Computed values

Calculations on the scheelite-type lutetium orthovanadate(1 0 1) surface (film thickness 9.0 Å) with HISS yield a calculated bandgap energy of 5.45 eV. As measured, bulk LuVO4 (I41/amd) has a band gap of 3.76 eV (optical absorption).
With HISS, we obtain for the Co<sub>2</sub>NiB(1 1 0) surface in I-4 (film thickness 11.8 Å) a calculated bandgap energy of 0.00 eV.
With r2SCAN meta-GGA, we obtain for the Sr<sub>2</sub>OsH<sub>6</sub>(1 1 0) surface in Fm-3m (film thickness 8.0 Å) a calculated bandgap energy of 1.89 eV.
Calculations on ordered Cs<sub>0.5</sub>Rb<sub>0.5</sub>ZnP in P-3m1 with HISS yield a calculated bandgap energy of 1.55 eV.